compound, space group, case, method, remark, result, experimental value
Mn2Co4AlSn, C2/m, -, DFT-PBEsol, -, net spin moment 1.1 Bohr magnetons per atom, -
(101)-oriented WMoPd4 surface, "P4/mmm, no. 123", t_film = 10.6 Å, DFT-PBEsol, -, γ_surf 2.4 J/m2, -
ZrTiO4 (zirconium titanate), "P-421m, no. 113", "(100) facet, t_film = 7.1 Å", DFT-HSE06, -, electron affinity χ 4.3 eV, -
Cd3Hg3Zn2Se8, "Cmm2, no. 35", "neutral selenium vacancy (VSe) (next to 3 Hg and 1 Zn), cell size N_atoms = 32", DFT-PBEsol, -, calculated max. energy gap near E_F 0.680 eV; calculated gap between the highest occupied and lowest unoccupied levels 0.680 eV, -
SnSSe, "R3m, no. 160", "neutral selenium vacancy (VSe) (site 1 of 2), cell size N_atoms = 24", GW (G₀W₀@PBEsol), -, calculated max. energy gap near E_F 0.978 eV; calculated gap between the highest occupied and lowest unoccupied levels 0.978 eV, "SnSSe (alloy, P-3m1): band gap = 1.59 eV (nanostructure, diffuse reflectance)"
Ba3SrCa2Pd3Ag3, "C2, no. 5", -, DFT-PBEsol, -, formation enthalpy -0.4 eV atom⁻¹, -
Th3P4, I-43d, "Si substituting for P, 1 in 16", MS2, -, calculated gap between the highest occupied and lowest unoccupied levels 0.000 eV, -
Zr2BTe, "P63/mmc, no. 194", -, DFT-PBEsol, -, minimum optical phonon frequency ω_min at the Γ point (imaginary modes negative) 91.85 cm^-1, -
BaMg2PtAu, "I4mm, no. 107", "neutral carbon in an interstitial position (C_i), 25-atom supercell, referenced to the pure elements", SevenNet-0 (machine-learned potential), -, formation enthalpy 1.6 eV, -
Mg2Hg3S4Se, "I-4m2, no. 119", -, DFT-r2SCAN, -, volume per atom 25 Å3/atom, -
gamma-Ge3N4, Fd-3m, "Rh substituting for Ge (4-fold site), 1 in 12", DFT-PBEsol, "doubtful: the moment doesn't fit the electron count, so bands are partly filled on this k-mesh", total magnetic moment per cell 0.549 μB; highest spin magnetic moment among all atomic sites 0.250 μB, -
L12 NbRu3, -, -, DFT (LDA), -, density of states within about 0.4 eV of the Fermi energy 1.062 states/eV per atom, -
CoAg, P-3m1, "(10-10) surface, 4.7 Å film", DFT-PBEsol, doubtful: this method may have relaxed the cell to another structure than the given one, net spin moment 0.9 Bohr magnetons per atom, -
(110)-oriented Al2NP surface, "Pmc21, no. 26", t_film = 9.0 Å, DFT-HSE06, -, electron affinity χ 3.2 eV, -
RuRhAl2, Fm-3m, "Ni substituting for Rh, 1 in 8", DFT-r2SCAN, -, length of lattice vector a 5.939 Å; mean distance between the dopant and its 8 nearest neighbours 2.573 Å; change in cell volume per atom -0.643 %, -
η-manganese(II) nitride, -, -, DFT-HSE06, not the ground state, density of states within about 0.2 eV of the Fermi energy 0.249 states/eV per atom; spin polarisation in the vicinity of the Fermi level -27.42 %; highest spin magnetic moment among all atomic sites 3.688 μB, "ordered moment = 3.4 μB (for Mn, 11 K, neutron powder diffraction)"